27H-carborundum, -0.5% uniaxial strain along [11-20] | HSE06 | V/N 10 Å^3/atom; vs expt.: unstrained SiC (R3m): volume = 10.33 Å³/atom (diffraction)
MnNi₅ in P6̄2m | MEAM (force field) | C44 68.15 GPa | Poisson's ratio from the Hill-averaged bulk and shear moduli 0.309 | polycrystalline longitudinal sound velocity 5.827 km s⁻¹ | aggregate shear-wave velocity VS 3.064 km s⁻¹ | elastic-constant Debye temperature TD 455.9 K
C₄H₅F₂NO₂ in P2₁/c, at 3 GPa | r2SCAN+D3(BJ) (remark: doubtful) | me* 3.76 m₀
MoReSe₄, 2D form, +1% uniaxial strain along a shortest lattice vector | r2SCAN | average DOS within approximately ±0.2 eV of the Fermi level 0.544 states/eV per atom | ΔE vs. the undeformed cell 0.675 meV per atom | 2D uniaxial stress σ (positive in tension) 0.598 N/m
WMoRuNi in Pmm2 | r2SCAN | heat of formation 0.1 eV/atom
Bi₂InSbTe₆ in Pm | r2SCAN+rVV10 | a-axis length 7.461 Å | b 4.330 Å | lattice constant c 10.65 Å | crystal density 7.034 g/cm3 | average nearest-neighbor distance ⟨dNN⟩ 3.013 Å | angle β between the conventional lattice vectors a and c 102.9 degrees
ThOI₂ in R3m | SevenNet-l3i5+D3(BJ) (machine-learned potential) | compression modulus 45 GPa
C₇H₁₀O₅ in P1 | DD-r2SCANH | calculated minimum direct band gap 9.290 eV
Ta4IrRhAl6 in P-3m1 | r2SCAN | heat of formation -0.6 eV/atom
Au₈Ag in I4/mmm | PBEsol | V/N 17 Å^3/atom
D019 Ni₃In, at 16 GPa | r2SCAN | V/N 12 Å^3/atom
GaBNSb in Cmm2 | rVV10 | crystal density 4.775 g/cm3 | average nearest-neighbor distance ⟨dNN⟩ 1.760 Å | a-axis length 3.625 Å | b 6.757 Å | lattice constant c 6.142 Å | ⟨dNN⟩ (Sb site, 2-fold coordination) 2.214 Å
Ti₃NbC₂N₂ in R3m, -4.5% uniaxial strain along [11-20], other dimensions held | r2SCAN | average DOS within approximately ±0.2 eV of the Fermi level 0.343 states/eV per atom | ΔE vs. the undeformed cell 37.75 meV per atom | uniaxial normal stress (compression negative) -27.87 GPa
infinite-layer SrCuO₂ in P4/mmm | MS-B86bl | average DOS within approximately ±0.2 eV of the Fermi level 0.177 states/eV per atom | average Fermi velocity 6.896 10⁵ m/s
Sr2AlNbO6 in C2/m | PBEsol (remark: without LO-TO splitting) | maximum zone-center phonon frequency (no LO-TO splitting) 835 1/cm
ordered PbS₀.₅Se₀.₅, 2D form, -1.6% biaxial strain in its plane | HSEsol | calculated band gap Eg 1.7 eV
TiCo2Al2 in R3m, -2% uniaxial strain along [0001] | PET-OMat-S (machine-learned potential) | ΔE vs. the undeformed cell 3.042 meV per atom | uniaxial normal stress (compression negative) -3.616 GPa
CrRuIr₂ in P4/mmm | MACE-MPA-0 (machine-learned potential) | GH 218.5 GPa | VRH-averaged elastic modulus E 533.3 GPa | C11 549.4 GPa | C12 204.9 GPa | C13 198.3 GPa | C33 562.3 GPa
ZrNi₂SiGe in I4mm | PBEsol | V/N 14 Å^3/atom
ordered BeSiP₁.₅As₀.₅ in C2 | HSE06 | heat of formation -0.4 eV/atom
Ti₂V₂C₃ in C2/m, -2.25% biaxial strain in the (001) plane | PBEsol | calculated band gap Eg 0.0 eV
Au₃PSe₄ in I4̄2m | vdW-DF3-opt1 | calculated band gap Eg 0.0 eV
Co₃Sn₄ in C2/m, spins ferromagnetic | vdW-DF-C09 | net magnetic moment μ 0.1 Bohr magnetons per atom
KCdCO₃F in P6̄m2 | LDA | V/N 13 Å^3/atom; vs expt.: volume = 14.44 Å³/atom (293 K, diffraction)